Simulation summary

AgCuNi4Te8 (space group F-43m) by MACE-MPA-0 (machine-learned potential) => shear modulus (Hill average) 15.76 GPa, Young's modulus (Hill average) 43.49 GPa, highest zone-centre vibration of the computed cell 216.3 cm⁻¹, energy of mixing from Ni2AgTe4 and Ni2CuTe4 in the Fd-3m structure 5.380 meV/atom, Poisson's ratio (Hill average) 0.380, longitudinal speed of sound in a polycrystal 3.373 km/s
Cd3Hg3S3SeTe2 (space group P31m) by DFT-PBEsol (remark: doubtful) => shear modulus (Hill average) 12.25 GPa, Young's modulus (Hill average) 33.98 GPa, Poisson's ratio (Hill average) 0.387, longitudinal speed of sound in a polycrystal 3.171 km/s, transverse speed of sound in a polycrystal 1.362 km/s, elastic Debye temperature 149.7 K
Al2As3Ga (space group Imm2) by GFN1-xTB (tight binding) => shear modulus (Hill average) 28.65 GPa, Young's modulus (Hill average) 74.61 GPa
SnPbSi4C5Ge (space group Cm) by PET-OMAD-S (machine-learned potential) => shear modulus (Hill average) 78.56 GPa, Young's modulus (Hill average) 199.0 GPa, highest zone-centre vibration of the computed cell 764.0 cm⁻¹, Poisson's ratio (Hill average) 0.267, longitudinal speed of sound in a polycrystal 6.560 km/s, transverse speed of sound in a polycrystal 3.701 km/s
Ag (space group Fm-3m) by MACE-MPA-0 (machine-learned potential) => shear modulus (Hill average) 26.23 GPa, Young's modulus (Hill average) 71.15 GPa, elastic constant C11 100.3 GPa, elastic constant C12 73.51 GPa, elastic constant C44 40.99 GPa, Poisson's ratio (Hill average) 0.356; vs expt.: shear modulus 27 GPa (isotropic), Young's modulus 82.7 GPa (isotropic), C11 124 GPa (A1, single crystal, 298 K, adiabatic), C12 91.5 GPa (single crystal, 293 K, ultrasonic), C44 46.1 GPa, Poisson's ratio 0.369
Si3As4 (space group P-43m) by DFT (r2SCAN) => shear modulus (Hill average) 46.11 GPa, Young's modulus (Hill average) 112.2 GPa, elastic constant C11 111.2 GPa, elastic constant C12 43.46 GPa, elastic constant C44 56.68 GPa, Poisson's ratio (Hill average) 0.217
Mo7N8Ru (space group P-3m1) by PET-OMat-S (machine-learned potential) => shear modulus (Hill average) 162.0 GPa, Young's modulus (Hill average) 419.1 GPa, elastic constant C11 550.5 GPa, elastic constant C12 223.4 GPa, elastic constant C13 207.2 GPa, elastic constant C33 681.5 GPa
zinc-blende CdS (space group F-43m) by PET-OMat-S (machine-learned potential) => shear modulus (Hill average) 18.60 GPa, Young's modulus (Hill average) 50.03 GPa, elastic constant C11 68.02 GPa, elastic constant C12 46.44 GPa, elastic constant C44 26.79 GPa, Poisson's ratio (Hill average) 0.344; vs expt.: CdS (P63mc): shear modulus 15 GPa; CdS (hexagonal, P63mc): Young's modulus 42 GPa (293 K, polycrystal average from single-crystal data), Poisson's ratio 0.38 (293 K, polycrystal average from single-crystal data)
HfNiGeSi (space group Pmn21) by MACE-MPA-0 (machine-learned potential) => shear modulus (Hill average) 24.28 GPa, Young's modulus (Hill average) 67.26 GPa
CrGaMn2N (space group Pmm2) by PET-OMat-S (machine-learned potential) => shear modulus (Hill average) 84.04 GPa, Young's modulus (Hill average) 212.6 GPa, Poisson's ratio (Hill average) 0.265
ordered AlAs0.75P0.25 (space group P-43m) by MACE-MPA-0 (machine-learned potential) => shear modulus (Hill average) 38.31 GPa, Young's modulus (Hill average) 100.4 GPa, highest zone-centre vibration of the computed cell 368.6 cm⁻¹, energy of mixing from AlP and AlAs in the F-43m structure 5.779 meV/atom, Poisson's ratio (Hill average) 0.311, Vickers hardness (empirical estimate) 5.785 GPa
AuCoCuPt (space group Pmm2) by SevenNet-0 (machine-learned potential) => shear modulus (Hill average) 35.19 GPa, Young's modulus (Hill average) 98.15 GPa, Poisson's ratio (Hill average) 0.395, longitudinal speed of sound in a polycrystal 3.690 km/s, transverse speed of sound in a polycrystal 1.540 km/s, elastic Debye temperature 213.2 K
Al4CoRu3 (space group Im-3m) by PET-MAD-S 1.6 (machine-learned potential) => shear modulus (Hill average) 121.4 GPa, Young's modulus (Hill average) 304.1 GPa, energy of mixing from AlRu and AlCo in the Pm-3m structure -12.87 meV/atom, Poisson's ratio (Hill average) 0.253, longitudinal speed of sound in a polycrystal 6.951 km/s, transverse speed of sound in a polycrystal 3.998 km/s
InGaS3 (space group R3c) by PET-OMat-S (machine-learned potential) => shear modulus (Hill average) 17.75 GPa, Young's modulus (Hill average) 48.93 GPa, elastic constant C11 117.7 GPa, elastic constant C12 65.56 GPa, elastic constant C13 35.64 GPa, elastic constant C33 103.2 GPa
ordered ZnSn0.5Si0.25Ge0.25O3 (space group R3) by MACE-MPA-0+D3(BJ) (machine-learned potential) => shear modulus (Hill average) 92.91 GPa, Young's modulus (Hill average) 241.7 GPa, elastic constant C11 359.8 GPa, elastic constant C12 158.4 GPa, elastic constant C13 127.9 GPa, elastic constant C33 288.7 GPa
PdPt3 (space group Pm-3m) by EAM (force field) => shear modulus (Hill average) 64.08 GPa, Young's modulus (Hill average) 178.8 GPa, highest zone-centre vibration of the computed cell 182.5 cm⁻¹, energy of mixing from Pd and Pt in the Fm-3m structure 2.102 meV/atom, Poisson's ratio (Hill average) 0.395, longitudinal speed of sound in a polycrystal 4.378 km/s
CaO6SrWZn (space group Pc) by PET-OMAD-S (machine-learned potential) => shear modulus (Hill average) 57.93 GPa, Young's modulus (Hill average) 153.3 GPa, highest zone-centre vibration of the computed cell 809.4 cm⁻¹, energy of mixing from Sr2ZnWO6 and Ca2ZnWO6 in the P21/c structure 9.341 meV/atom
CCa3O (space group Pm-3m) by DFT-PBEsol => shear modulus (Hill average) 56.34 GPa, Young's modulus (Hill average) 134.1 GPa, elastic constant C11 183.4 GPa, elastic constant C12 16.39 GPa, elastic constant C44 43.09 GPa, Poisson's ratio (Hill average) 0.190
Fe2InS8Sc3 (space group R-3m) by MACE-MPA-0 (machine-learned potential) => shear modulus (Hill average) 22.70 GPa, Young's modulus (Hill average) 62.21 GPa, highest zone-centre vibration of the computed cell 318.6 cm⁻¹, energy of mixing from FeIn2S4 and FeSc2S4 in the Fd-3m structure 16.13 meV/atom, Poisson's ratio (Hill average) 0.370, longitudinal speed of sound in a polycrystal 5.623 km/s
BiSbSeTe2 (space group P2/m) by PET-OMAD-S+D3(BJ) (machine-learned potential) => shear modulus (Hill average) 20.89 GPa, Young's modulus (Hill average) 54.34 GPa, Poisson's ratio (Hill average) 0.301
GaP by DFT-PBEsol (remark: doubtful) => shear modulus (Hill average) 53.13 GPa, Young's modulus (Hill average) 130.7 GPa, elastic constant C11 130.1 GPa, elastic constant C12 55.70 GPa, elastic constant C44 67.46 GPa, Poisson's ratio (Hill average) 0.230; vs expt.: shear modulus 56.5 GPa, Young's modulus 142 GPa, C11 141.2 GPa (zincblende, single crystal, 300 K, n-type, 1-8e16 cm-3), C12 62.53 GPa (single crystal, 300 K), C44 70.47 GPa (single crystal, 300 K), Poisson's ratio 0.31 (single crystal)
ordered Hf0.5Zr0.5N (space group I4_1/amd) by PET-OMAD-S (machine-learned potential) => shear modulus (Hill average) 145.7 GPa, Young's modulus (Hill average) 367.1 GPa, elastic constant C11 560.4 GPa, elastic constant C12 101.7 GPa, elastic constant C13 102.0 GPa, elastic constant C33 561.6 GPa
Br3CsSc (space group Pm-3m) by PET-MAD-S 1.6 (machine-learned potential) => shear modulus (Hill average) 16.32 GPa, Young's modulus (Hill average) 41.46 GPa, elastic constant C11 60.24 GPa, elastic constant C12 14.91 GPa, elastic constant C44 13.07 GPa
Al2Co3Fe (space group P-3m1) by EAM (force field) => shear modulus (Hill average) 58.13 GPa, Young's modulus (Hill average) 155.7 GPa, highest zone-centre vibration of the computed cell 351.7 cm⁻¹, energy of mixing from FeCo and AlCo in the Pm-3m structure -78.84 meV/atom
GeSiW (space group I4mm) by PET-OMat-S (machine-learned potential) => shear modulus (Hill average) 138.1 GPa, Young's modulus (Hill average) 332.9 GPa, elastic constant C11 325.9 GPa, elastic constant C12 136.8 GPa, elastic constant C13 91.96 GPa, elastic constant C33 404.0 GPa
MgCd2ZnS4 (space group Pm) by DFT-PBEsol => shear modulus (Hill average) 19.99 GPa, Young's modulus (Hill average) 54.24 GPa, Poisson's ratio (Hill average) 0.357
ordered GeS0.5Se0.5 (space group Pmn2_1) by rev-vdW-DF2 => shear modulus (Hill average) 20.24 GPa, Young's modulus (Hill average) 49.27 GPa, Poisson's ratio (Hill average) 0.217
CoFeNi (space group C2/m) by MACE-MPA-0 (machine-learned potential) => shear modulus (Hill average) 73.93 GPa, Young's modulus (Hill average) 193.3 GPa, Poisson's ratio (Hill average) 0.308, longitudinal speed of sound in a polycrystal 5.602 km/s, transverse speed of sound in a polycrystal 2.953 km/s, elastic Debye temperature 437.7 K; vs expt.: CoFeNi (alloy, Fm-3m): shear modulus 65 GPa (isotropic average from single-crystal sound velocities); CoFeNi (Fm-3m): Young's modulus 162 GPa (polycrystal), Poisson's ratio 0.35 (polycrystal)
ZnO (space group F-43m) by DFT-PBEsol => shear modulus (Hill average) 39.80 GPa, Young's modulus (Hill average) 109.4 GPa, elastic constant C11 171.1 GPa, elastic constant C12 132.2 GPa, elastic constant C44 64.00 GPa; vs expt.: ZnO (P63mc): Young's modulus 125 GPa (ceramic, approximate, extrapolated to zero porosity, ultrasonic velocity); ZnO (hexagonal, P63mc): shear modulus 45 GPa (polycrystal, 293 K)
B1 CdO by DFT-PBE => shear modulus (Hill average) 44.42 GPa, Young's modulus (Hill average) 119.3 GPa, elastic constant C11 180.4 GPa, elastic constant C12 99.66 GPa, elastic constant C44 47.35 GPa, Poisson's ratio (Hill average) 0.343
Ca2O6WZn (space group P2_1/c) by PET-OMAD-S (machine-learned potential) => shear modulus (Hill average) 61.33 GPa, Young's modulus (Hill average) 161.7 GPa, highest zone-centre vibration of the computed cell 803.8 cm⁻¹
ordered Sn0.125Si0.375Ge0.5 (space group P-43m) by DFT (LDA) => shear modulus (Hill average) 53.63 GPa, Young's modulus (Hill average) 130.5 GPa, energy of mixing from SiGe and SnGe in the F-43m structure 32.83 meV/atom, Poisson's ratio (Hill average) 0.216, Vickers hardness (empirical estimate) 8.098 GPa, longitudinal speed of sound in a polycrystal 5.651 km/s